Calculated properties

Within PBE, CoNi3W8 in Pm-3m is found to have a formation energy from the elements of 0.79 eV per atom.
Within LAK, a sheet of Mo2SSe3 (remark: doubtful) is found to have a VBM depth below vacuum of 5.43 eV.
Within r²SCAN+D3(BJ), Ga2TeSe in R3m is found to have a calculated band gap Eg of 0.89 eV. Experiment gives GaTe0.5Se0.5 (alloy, monoclinic, C2/m) a band gap of 1.8 eV (nanostructure, photoluminescence).
Within PET-OMat-S (machine-learned potential), TaSi₂C₃ in P3m1, no. 156 is found to have a lowest optical-branch frequency at the BZ center (negative for an imaginary mode) of 109.6 cm^-1.
Within MACE-MPA-0 (machine-learned potential), TaNbP₂ in C2/m, no. 12 is found to have a formation energy from the elements of -0.62 eV per atom.
Within SevenNet-l3i5 (machine-learned potential), NiHgAsBr in P3m1, no. 156 (remark: doubtful: it relaxed to a cell whose proportions differ from the given one's by over 8%) is found to have a bulk modulus B0 of 61 GPa.
Within mBJ, SnGe₂STe₂ in Cm, no. 8 (+2% uniaxial strain along [010]) is found to have a calculated band gap Eg of 0.68 eV.
Within rev-vdW-DF2, AgMgAuSn in F4̄3m, no. 216 (at 1.5 GPa) is found to have a near-Fermi-level density of states (DOS, window half-width ≈ 0.2 eV) of 0.316 states/eV per atom and a ⟨vF⟩ of 8.917 10⁵ m/s.
K₂PbZnAs₂ in P6̄m2, no. 187 (on the lattice of K2HgZnAs2) was studied in r²SCAN (remark: doubtful), where its near-Fermi-level density of states (DOS, window half-width ≈ 0.2 eV) equals 0.282 states/eV per atom.
HfZr₂TiSe₈ in Amm2, no. 38 was studied in HSEsol, where its calculated smallest direct gap equals 1.246 eV.
Within PBEsol, a free-standing 2D crystal of MoSSe is found to have a mean in-plane stiffness (2D Young's modulus) of 124.0 N/m.
Within PBEsol, TiSiC₂ in P6₃mc, no. 186 (on the lattice of HfSiC2) is found to have a Hill-averaged shear modulus GH of 75.25 GPa, an isotropic Young's modulus in the Voigt–Reuss–Hill (VRH) scheme of 185.3 GPa, a stiffness matrix element C11 of 247.7 GPa, a stiffness matrix element C12 of 53.84 GPa and a stiffness matrix element C13 of 60.19 GPa.
Within PBE, YAlN₂ in R3m, no. 160 is found to have a stiffness matrix element C13 of 80.03 GPa, a stiffness matrix element C33 of 293.5 GPa, a stiffness matrix element C44 of 1.04 GPa and a Poisson's ratio (Hill) of 0.421.
YScGa₄N₆ in Cm, no. 8 (-1.2% biaxial strain in the (001) plane) was studied in GLLB-SC, where its hole eff. mass (directional harmonic avg.) equals 1.443 m_0.
NiCu₄ in R3̄m, no. 166 (+3.6% shear strain between [1-100] and [0001]) was studied in PBEsol, where its near-Fermi-level density of states (DOS, window half-width ≈ 0.2 eV) equals 0.472 states/eV per atom and its energy difference ΔE with respect to the unstrained lattice equals 2.499 meV atom⁻¹.
Au₃Ga in Pm3̄m, no. 221 was studied in SCAN, where its stiffness matrix element C44 equals 2.40 GPa, its Poisson's ratio (Hill) equals 0.491, its longitudinal acoustic velocity (polycrystalline average) equals 3.007 km/s, its polycrystalline transverse sound velocity equals 0.406 km/s and its Debye temperature derived from elastic moduli equals 54.16 K.